Calculated properties

Task: estimate the PBEsol+SOC result for the (110) face of intermetallic Co2AgAl3 (space group P4/mmm) (slab thickness = 4.0 Å).
Answer: net spin moment 0.21 μB per atom

Task: estimate the hybrid DFT (HSE06) result for the (11-20) face of intermetallic MnFe3Ni (space group R3m) (slab thickness = 4.8 Å).
Answer: net spin moment 2.80 μB per atom

Q: What does DFT (r2SCAN) give for the (11-20) surface of FeCo3Ni2 (space group P3m1) (6.1 Å film)?
A: The net spin moment is 1.68 μB per atom.

Q: What does rVV10 give for iron silicide (Fe3Si) (space group P6_3/mmc)?
A: The net spin moment is 1.30 μB per atom.
When Fe3Si (D0_3, Fm-3m) is measured, the saturation moment per atom is 1.27 μB (6.5 K, bulk, prepared at 800 C).

Q: What does DFT (r2SCAN) give for the (100) surface of HfCrN (space group P4/nmm) (9.3 Å film) (remark: doubtful)?
A: The net spin moment is 0.39 μB per atom.

Task: estimate the DFT (PBEsol) result for the (10-10) face of manganese cobalt germanide (Mn2Co3Ge) (space group P-3m1) (slab thickness = 10.4 Å).
Answer: net spin moment 1.49 μB per atom

Q: What does SCAN+rVV10 give for magnesium yttrium chromium boride (MgY2CrB) (space group P4/mmm)?
A: The net spin moment is 0.55 μB per atom.

Task: estimate the revTPSS result for CoSnO3 (space group R-3).
Answer: net spin moment 0.60 μB per atom

Q: What does PBEsol+SOC give for scandium manganese zinc nitride (Sc6MnZnN2) (space group R32)?
A: The net spin moment is 0.35 μB per atom.

Task: estimate the r²SCAN+D3(BJ) result for Eu3Bi2S4F4 (space group I4/mmm).
Answer: net spin moment 1.58 μB per atom
When it is measured, the saturation moment per atom is 1.291 μB (polycrystal, saturation value of a Brillouin fit to M(H) at 5 K).

Q: What does DFT (PBEsol) give for a (001) film of CeTeCl (thickness of about 8 Å, with substitution of the outermost Te by O)?
A: The net spin moment is 0.33 μB per atom.

Task: estimate the DFT (r2SCAN) result for intermetallic CoRh4 (space group I4/m).
Answer: net spin moment 0.71 μB per atom

Q: What does DFT (r2SCAN) give for the (100) surface of BaWFeP2 (space group I-4m2) (5.8 Å film)?
A: The net spin moment is 0.46 μB per atom.

Task: estimate the hybrid DFT (HSE06) result for ErAgTe2 (space group P-421m).
Answer: net spin moment 0.75 μB per atom

Q: What does DFT (PBEsol) give for a (001) film of Nb (thickness of about 14 Å, with substitution of the outermost Nb by Ti)?
A: The net spin moment is 0.39 μB per atom.

Task: estimate the DFT (r2SCAN) result for the (110) surface of Gd2Ge2O7 (space group C2/m) (16.6 Å film).
Answer: net spin moment 1.27 μB per atom

Q: What does DFT (PBEsol) give for the (10-10) face of intermetallic FeCoNi2 (space group P-3m1) (slab thickness = 4.3 Å)?
A: The net spin moment is 1.48 μB per atom.

Task: estimate the vdW-DF2 result for the (101) face of intermetallic VIr2 (space group I4_1/amd) (slab thickness = 3.7 Å).
Answer: net spin moment 0.00 μB per atom

Task: estimate the BEEF-vdW result for the (110) surface of TiRuFeAl (space group F-43m) (6.3 Å film).
Answer: net spin moment 0.26 μB per atom

Task: estimate the DFT (r2SCAN) result for a (100) film of hafnium titanium vanadium oxide (HfTiV2O8) (thickness: approx. 10 Å, indexing: ordered cell, substitution: S for outermost O).
Answer: net spin moment 0.22 μB per atom

Task: estimate the DFT (PBEsol) result for K2MnGeF6 (space group R-3).
Answer: net spin moment 0.50 μB per atom

Task: estimate the DFT (LDA) result for the (001) face of vanadium cobalt arsenide (VCoAs) (space group Pnma) (slab thickness = 13.7 Å).
Answer: net spin moment 0.05 μB per atom

Task: estimate the hybrid DFT (HSE06) result for the (100) face of manganese silver selenide (MnAg3Se4) (space group I-42m) (slab thickness = 14.6 Å).
Answer: net spin moment 0.25 μB per atom

Task: estimate the DFT (r2SCAN) result for IrNiO4 (space group I41md).
Answer: net spin moment 0.17 μB per atom